mBJ run on Mg₂Zn₅O₇ (R3m, rhombohedral), at 12 GPa finished: calculated smallest direct gap = 2.819 eV
revTPSS run on CdMg₃O₄ (Pm, monoclinic) finished: calculated smallest direct gap = 1.696 eV
DFT-PBEsol run on WS₂ (tungsten disulphide), 2D slab, strained +2% along both in-plane axes finished: E_vac − E_VBM = 5.70 eV
PET-OMat-S (machine-learned potential) run on AgCrS₂ (silver chromium disulfide) (R3̄m, rhombohedral) finished: formation energy = -0.52 eV per atom
DFT-PBEsol run on Mo₃MnN₄ (P2/m, monoclinic) (remark: doubtful: it includes the strain energy of another functional's geometry) finished: formation energy = -0.50 eV per atom
DFT-PBE run on Ti₂GaAl (P4/mmm, tetragonal) finished: DOS within ~0.2 eV of EF = 0.807 states/eV per atom, ⟨vF⟩ = 3.530 10⁵ m/s
PET-OMat-S (machine-learned potential) run on HfSi₃C₂Ge₂ (Pm, monoclinic) finished: formation energy = 0.01 eV per atom
HSE06@PBE run on SrGa₂Se₄ (strontium selenogallate) (Cccm, orthorhombic) finished: calculated smallest direct gap = 2.846 eV
DFT-PBEsol run on TiSi₃C₃Sn (P3m1, trigonal) finished: total magnetic moment per atom = 0.04 Bohr magnetons per atom
DFT-PBEsol run on NaLaTi₂O₆ (sodium lanthanum titanate) (I4̄2m, tetragonal), (001) in-plane biaxial strain of +1.2% finished: volume = 11.6 Å3/atom
GFN1-xTB (tight binding) run on Ga3AlN4 (Pm), at 20 GPa finished: volume = 11.1 Å3/atom
MACE-MPA-0 (machine-learned potential) run on NiAs-type nickel bismuthide, (112̄0) in-plane biaxial strain of -1.6% finished: strain energy = 4.583 meV atom⁻¹, average in-plane normal stress (+ tensile, − compressive) = -2.365 GPa
DFT-PBE run on In₃Al₂P₄Sb (Cm, monoclinic) finished: electron effective mass = 0.10 m_0
DFT-PBEsol run on tetragonal potassium niobium oxide (remark: without LO-TO splitting) finished: highest-frequency Γ mode without LO–TO splitting = 583 cm^-1 [expt.: KNbO3 (orthorhombic perovskite, Amm2): highest zone-centre phonon 602 cm⁻¹ (ceramic, 300 K, Raman scattering)]
optB88-vdW run on TaNbN2 (Pmmn) (remark: doubtful: it includes the strain energy of another functional's geometry) finished: formation energy = -1.17 eV per atom
RPBE run on Cs4NaLiSb2Cl12 (I4/mmm), -2% uniaxial strain along [001] finished: calculated smallest direct gap = 1.236 eV
DFT (LDA) run on Fe₄As (Pm3̄m, cubic) (remark: doubtful) finished: spin polarisation of the electronic states near the Fermi level = -63.55 %
DFT-PBEsol run on Fe₂Pt₃Ni₃ (P4mm, tetragonal), uniaxial ε_[001] = +2%, ε⊥ = 0 finished: mean nearest-neighbour distance = 2.546 Å, d_min(Fe–first shell) = 2.482 Å, d_max from Fe to its first coordination shell = 2.772 Å
DFT-r2SCAN run on CoNi₄Si₁₀ (I4/m, tetragonal), (001) in-plane biaxial strain of +2% (remark: doubtful) finished: strain energy = 6.740 meV atom⁻¹
GFN1-xTB (tight binding) run on titania-II (Pbcn, orthorhombic), (010) in-plane biaxial strain of -1% finished: volume = 9.1 Å3/atom [expt.: unstrained TiO2 (P42/mnm): volume 10.40 Å³/atom (diffraction)]
DFT-PBE run on AuHO₂, 2D slab, +0.75% uniaxial strain along the shortest lattice vector finished: b lattice parameter = 4.576 Å, height difference Δz between the highest and lowest atoms = 1.119 Å, d_min(H–first shell) = 1.069 Å, d_max from H to its first coordination shell = 1.069 Å, in-plane lateral strain = -0.259 %
PET-MAD-S 1.6 (machine-learned potential) run on TiTaVSi6 (P2) finished: GH = 134.5 GPa, aggregate Young's modulus Y (VRH) = 314.2 GPa, Poisson's ratio (Voigt–Reuss–Hill average) = 0.168, longitudinal sound speed in the polycrystalline material = 7.420 km s⁻¹, aggregate shear-wave velocity VS = 4.687 km s⁻¹, Debye temperature from elastic wave velocities = 644.7 K
PET-OMat-S (machine-learned potential) run on Pt₃Ni₃Al₂ (Pmmm, orthorhombic), (001) biaxial strain, ε∥ = +2.4%, ε⊥ = 0 finished: strain energy = 18.94 meV atom⁻¹, average in-plane normal stress (+ tensile, − compressive) = 9.009 GPa
GFN1-xTB (tight binding) run on Zr2SSe3 (P-3m1) (remark: doubtful: it relaxed to a cell whose proportions differ from the given one's by over 8%) finished: volume = 23.1 Å3/atom